DFT results

| formula | symmetry | case | measured | functional | remark | result |
|---|---|---|---|---|---|---|
| Li4Cl3Br | Pm-3m | - | - | DFT-PBEsol | - | onset energy of strong light absorption (abs. coeff. 10/μm) 6.423 eV; R(589 nm) 9.743 %; n(589 nm) 1.907; Im(ñ) at 589 nm 0.000; n(193 nm) 2.754; Im(ñ) at 193 nm 0.141 |
| Ga5As4Sb | I-4 | Cd-for-Ga substitution (Cd_Ga) (next to 4 As), 1 in 20 | - | PET-MAD-S 1.6 (machine-learned potential) | - | energy of substitution 0.7 eV |
| AuZnPt2 | C2/c | - | - | DFT (LDA) | doubtful: it includes the strain energy of another functional's geometry | mixing enthalpy with respect to Pmmn PtZn and Pmmn PtAu -16.81 meV/atom |
| Y3PtAl3Ge2 | P-62m | neutral O interstitial, 27-atom cell, from the pure elements | - | DFT-HSE06 | doubtful: it includes the strain energy of another functional's geometry | energy of formation -2.9 eV |
| TlBa2PCl2 | P-6m2 | - | - | LAK | - | average electron effective mass 1.12 m_e |
| LiCoC4O4 | P-43m | B substituting for C, 25% B | - | DFT (LDA) | doubtful | total spin magnetic moment of the cell 0.312 Bohr magnetons; max. atomic spin moment ms 0.107 Bohr magnetons |
| InSc2S | R3m | (11-20) surface, 5.3 Å film | - | DFT-r2SCAN | - | γ_surf 1.1 J/m^2 |
| MnCuSrTe3 | P2_1/m | (010) surface, 8.3 Å film | - | DFT-r2SCAN | - | electron work function 4.6 eV |
| In4As3PS8Se8 | C2 | - | - | DFT-PBEsol | - | average electron effective mass 0.69 m_e |
| iron distannide (FeSn2) | Fmmm | Y-for-Sn substitution (Y_Sn) (site 1 of 2), 1 in 24 | - | r2SCAN+rVV10 | doubtful: it includes the strain energy of another functional's geometry | energy of substitution -1.1 eV |
| Pb5Se2Te3 | C2/m | Li-for-Pb substitution (Li_Pb) (next to 6 Se), 1 in 15 | - | DFT-r2SCAN | - | lattice constant a 7.771 Å; b-axis lattice constant 4.478 Å; unit cell dimension c 18.54 Å; ⟨d⟩ from the doped site to its 6 NNs 3.035 Å; ΔV/V (per-atom volumes) -2.067 % |
| Zn4PtLa5 | P4/mmm | (110) surface, 7.8 Å film | - | DFT-r2SCAN | doubtful: the cells may differ in a second way, such as a distortion that only some of them made, so their differences needn't come from the stated change | γ_surf 0.9 J/m^2 |
| Bi3InS2SeTe3 | Imm2 | - | - | DFT-r2SCAN | - | ΔEf -0.1 eV per atom |
| Lu2GeSiO7 | Cm | neutral Lu monovacancy (V_Lu), 33-atom cell, from the pure elements | - | DFT-PBEsol | - | energy of formation 14.5 eV |
| Al6As5Sb | Pmm2 | neutral Al monovacancy (V_Al) (site 3 of 4), 72-atom cell, from the pure elements | - | r2SCAN+D3(BJ) | doubtful | energy of formation 4.4 eV |
| CaLi2Br4 | C2/m | (010) surface, 8.5 Å film | - | DFT-HSE06 | - | electron affinity (EA) 2.1 eV |
| Al5Zn2Sr | Immm | - | - | vdW-DF | - | electronic DOS in a window of about ±0.2 eV centered on the Fermi energy 0.256 states/eV per atom |
| Fe7B3 | P63mc | neutral B-on-Fe antisite (site 1 of 3), 40-atom cell, Fe-rich | - | MACE-MPA-0 (machine-learned potential) | doubtful | energy of formation 2.7 eV |
| GaIr2Ca2Si | P4mm | - | - | DFT-PBEsol | - | electronic DOS in a window of about ±0.4 eV centered on the Fermi energy 0.432 states/eV per atom; VRH shear modulus G 51.04 GPa; E_VRH 125.3 GPa; elastic stiffness c11 188.8 GPa; elastic stiffness c12 58.78 GPa; elastic stiffness c13 39.48 GPa |
| LiRaAgAs2 | I-4m2 | S substituting for As, 1 in 10 | - | DFT-r2SCAN | - | energy of substitution -1.2 eV |
| Ni2Ca | P6_3/mmc | (10-10) surface, 13.0 Å film | - | DFT-PBEsol | - | electronic DOS in a window of about ±0.2 eV centered on the Fermi energy 1.113 states/eV per atom |
| Bi4RuMn | P2/m | - | - | DFT-PBEsol | - | mean atomic volume 24 Å³/atom |
| Fe2Pd3Ni7 | Cmmm | - | - | DFT-HSE06 | - | computed band-gap energy 0.0 eV |
| Al4GaInAs6 | P3m1 | neutral antisite As on the In sublattice (As_In), 48-atom cell, from the pure elements | - | DFT-r2SCAN | - | energy of formation 1.7 eV |
| Hf5Si4 | P4_12_12 | - | - | DFT-PBEsol | - | ΔEf -0.9 eV per atom |
| SnTiBa2O6 | Fm-3m | - | - | DFT-HSE06 | - | mean atomic volume 13 Å³/atom |
| AgCaAs | P-62m | - | volume 21.32 Å³/atom (diffraction) | DFT (LDA) | - | mean atomic volume 20 Å³/atom |
| Ga2InCa5 | Fmmm | neutral antisite In on the Ca sublattice (In_Ca) (14-fold site), 32-atom cell, from the pure elements | - | DFT-PBEsol | - | energy of formation -0.2 eV |
| Cs2TeI4 | I4/mmm | - | - | DFT-HSE06 | - | ΔEf -1.1 eV per atom |
| Au4RbCs3O4 | Imm2 | - | - | DFT-PBEsol | doubtful | static relative permittivity 8 |
| V3B2 | P4/mbm | (101) surface, 7.9 Å film | bulk V3B2 (P4/mbm): band gap 0 eV (metallic, no gap) | DFT-HSE06 | - | computed band-gap energy 0.0 eV |
| MnAu3 | P63/mmc | (0001) surface, 7.0 Å film | - | DFT-HSE06 | not the ground state | computed band-gap energy 0.0 eV |